MACE-MPA-0 (machine-learned potential) gives T′-samarium cuprate a ΔHf of -2.8 eV/atom.
PBE+D3(BJ) gives β-magnesium chloride an a of 3.621 Å, a lattice parameter c of 5.846 Å, a D_calc of 2.382 g/cm^3 and an average nearest-neighbor distance of 2.503 Å. In experiments on MgCl2 (P-3m1), a = 3.641, c = 5.927 Å (diffraction). In experiments on MgCl2 (rhombohedral, R-3m), the density is 2.32 g/cm³.
GGA-PBE gives YBiCr2O6 in R3 (+3.6% biaxial strain in the (0001) plane, other dimensions held) a maximum local spin moment of 2.744 μB, an E_strain of 32.97 meV/atom and a mean in-plane normal stress in the tension-positive convention of 10.76 GPa.
GW (G₀W₀@LDA) gives Ga2AlAs3 in P3m1 a computed Eg (direct) of 1.395 eV.